First-principles data

We ran r2SCAN on hexagonal lithium phosphide ((0001) biaxial strain, ε = +3%) and found that its volume is 15.5 Å³ per atom. In the lab, unstrained Li3P (P63/mmc) shows a volume of 14.63 Å³/atom (167 K, diffraction).
We ran GW (G0W0 from PBE) on H2ZrTeO6 (space group R-3, #148) (pressurized to 16 GPa) and found that its theoretical smallest direct gap is 5.589 eV.